Calculated properties

Within SevenNet-0 (machine-learned potential), Cs₅RbI₆ (P-3m1) is found to have a B0 of 10 GPa.

Within HSE03, In₇AlP₂As₆ (Pm) (at 4 gigapascals) is found to have a calculated bandgap of 0.89 eV.

Within HSE06@PBE, fluorite ZrO₂ is found to have a calculated minimum direct energy gap of 5.606 eV. In experiments on ZrO2 (monoclinic, P21/c), the smallest direct gap is 5.3 eV (electron energy loss spectroscopy).

Within DFT (PBEsol), CaCdPd₅Zn₅ (P3m1) is found to have a calculated bandgap of 0.00 eV.